First-principles data

Cu2ClBr (Amm2) | GGA-PBEsol | cell volume per atom 17.0 Å3/atom
Cs2KMn2O4 (Cmcm) | PBE+U | cell volume per atom 22.2 Å3/atom
BiNbTe4 (P-6m2) | rev-vdW-DF2 | cell volume per atom 31.4 Å3/atom
wurtzite CuCl | GGA-PBE | cell volume per atom 20.0 Å3/atom [experimental value: volume 21.25 Å³/atom (diffraction)]
t-ZrO2, +3% uniaxial strain along [110] | GGA-PBEsol | cell volume per atom 11.3 Å3/atom [experimental value: unstrained ZrO2 (P42/nmc): volume 11.13 Å³/atom (diffraction)]
wurtzite ZnS (P63mc), -1.2% biaxial strain in the (0001) plane | PBE+D3 | cell volume per atom 19.1 Å3/atom [experimental value: unstrained ZnS (P63mc): volume 19.81 Å³/atom (diffraction)]
CoVO4 (Cmmm) | MACE-MPA-0 (machine-learned potential) | cell volume per atom 10.3 Å3/atom
SnWO5 (Pm), +2.25% biaxial strain in the (010) plane | r²SCAN | cell volume per atom 14.1 Å3/atom
Fe3Co2Ni (Cmmm) | PET-OMat-S (machine-learned potential) | cell volume per atom 11.4 Å3/atom
stannite Cu2CoSiS4 | r²SCAN | cell volume per atom 17.5 Å3/atom [experimental value: volume 17.87 Å³/atom (diffraction)]
TiTa2W3 (P2/m), +2.4% biaxial strain in the (100) plane | EAM (force field) | cell volume per atom 17.3 Å3/atom
Al4C2Ge (R3m), at 8 GPa | PET-OMat-S (machine-learned potential) | cell volume per atom 13.4 Å3/atom
SrHfO3 (Imma), -0.5% uniaxial strain along [100] | GGA-PBEsol | cell volume per atom 13.4 Å3/atom
Ba3ZrTi2O9 (P4mm), -2.4% biaxial strain in the (001) plane | rigid-ion Morse (force field) (remark: doubtful) | cell volume per atom 13.2 Å3/atom
NiCu9 (P-6m2), +1% uniaxial strain along [11-20] | MACE-MPA-0 (machine-learned potential) | cell volume per atom 11.9 Å3/atom
Ni2TeO (P4/mmm) | GGA-PBEsol (remark: not the ground state) | cell volume per atom 14.3 Å3/atom
MgCuO2 (P4mm) | LDA (remark: doubtful: it relaxed to a cell whose proportions differ from the given one's by over 8%) | cell volume per atom 10.8 Å3/atom
MnFePd6 (Fm-3m), -1.5% biaxial strain in the (001) plane | CHGNet 0.3.0 (machine-learned potential) | cell volume per atom 14.8 Å3/atom
V2TaMoP4 (P-6m2), -3% biaxial strain in the (0001) plane | GGA-PBE | cell volume per atom 13.8 Å3/atom
PtNi2PdGe2Si2 (Pm) | rSCAN | cell volume per atom 14.1 Å3/atom
Li2BaSrCl6 (P4/mmm) | PET-MAD-S 1.6 (machine-learned potential) | cell volume per atom 22.3 Å3/atom
low quartz (SiO2), -1.2% uniaxial strain along [0001] | non-SCC DFTB (tight binding) | cell volume per atom 12.2 Å3/atom [experimental value: unstrained SiO2 (P3121): volume 12.56 Å³/atom (diffraction)]
Sc3InN4 (P21/m), -1.5% uniaxial strain along [100] | SevenNet-l3i5+D3(BJ) (machine-learned potential) | cell volume per atom 11.5 Å3/atom
InAs (Pa-3) | PBE+D3(BJ) | cell volume per atom 25.9 Å3/atom [experimental value: InAs (F-43m): volume 27.79 Å³/atom (diffraction)]